DFT results

Within DFT (PBEsol), SiC3 in Imm2 (+1% uniaxial strain along [100]) is found to have a lattice parameter a of 2.806 Å, a unit-cell edge length b of 9.420 Å, a unit-cell parameter c of 4.913 Å, a volumetric mass density of 3.279 g/cm3, a mean nearest-neighbour distance of 1.625 Å and a minimum distance from Si to its nearest neighbors of 1.837 Å. CsCl-type RuSc (at 4 GPa) was studied in DFT (PBEsol), where its lattice parameter a equals 3.144 Å, its volumetric mass density equals 7.806 g/cm3, its mean nearest-neighbour distance equals 2.722 Å, its minimum distance from Ru to its nearest neighbors equals 2.722 Å, its distance from ruthenium to the furthest atom in its first coordination sphere equals 2.722 Å and its relative volume change equals -2.390 %. In the lab, RuSc (B2, Pm-3m) at ambient pressure shows a density of 7.4 g/cm³. In the lab, RuSc (CsCl type, Pm-3m) at ambient pressure shows a = 3.203 Å. Within DFT (r2SCAN), rutile-type NiF₂ (+1.6% biaxial strain in the (001) plane) is found to have a lattice parameter a of 4.719 Å, a unit-cell parameter c of 3.020 Å, a volumetric mass density of 4.775 g/cm3, a mean nearest-neighbour distance of 2.007 Å, a minimum distance from Ni to its nearest neighbors of 2.007 Å and a (001) out-of-plane strain of -1.396 %. In experiments on unstrained NiF2 (P42/mnm), a = 4.65, c = 3.084 Å (diffraction) and the density is 4.7 g/cm³ (298 K). Within DFT (PBEsol), rhombohedral BiAlO3 in R3c (+1% biaxial strain in the (0001) plane) is found to have a lattice parameter a of 5.413 Å, a unit-cell parameter c of 13.17 Å, a volumetric mass density of 8.463 g/cm3, a mean nearest-neighbour distance of 1.986 Å, a minimum distance from O to its nearest neighbors of 1.894 Å and a distance from oxygen to the furthest atom in its first coordination sphere of 1.972 Å. In the lab, unstrained BiAlO3 (perovskite, R3c) shows a density of 8.201 g/cm³ (from unit-cell volume). In the lab, unstrained BiAlO3 (trigonal, R3c) shows a = 5.375, c = 13.393 Å. Na₄Br₃Cl in Pm3̄m (at 2 GPa) was studied in DFT (PBEsol), where its lattice parameter a equals 5.717 Å, its volumetric mass density equals 3.263 g/cm3, its mean nearest-neighbour distance equals 2.858 Å, its minimum distance from Na to its nearest neighbors equals 2.858 Å, its distance from sodium to the furthest atom in its first coordination sphere equals 2.858 Å and its relative volume change equals -7.231 %. Within DFT (r2SCAN), hafnium zirconium titanium nitride (HfZr₂TiN₄) in Pmm2 (+2% biaxial strain in the (001) plane) is found to have a lattice parameter a of 3.183 Å, a unit-cell edge length b of 5.492 Å, a unit-cell parameter c of 5.340 Å, a volumetric mass density of 8.270 g/cm3, a mean nearest-neighbour distance of 2.224 Å and a minimum distance from N to its nearest neighbors of 2.195 Å. Within DFT (PBEsol), intermetallic LiScZr₂ in Pmm2 (at 6 GPa) is found to have a lattice parameter a of 3.047 Å, a unit-cell edge length b of 5.189 Å, a unit-cell parameter c of 4.946 Å, a volumetric mass density of 4.975 g/cm3 and a mean nearest-neighbour distance of 2.879 Å. lead hafnium niobium oxide (Pb₃HfNb₂O₉) in P4/mmm (at 10 GPa) was studied in DFT (PBE), where its lattice parameter a equals 4.034 Å, its unit-cell parameter c equals 12.13 Å, its volumetric mass density equals 9.508 g/cm3, its mean nearest-neighbour distance equals 2.177 Å and its mean bond length between the Nb site and its 6 nearest neighbours equals 2.013 Å.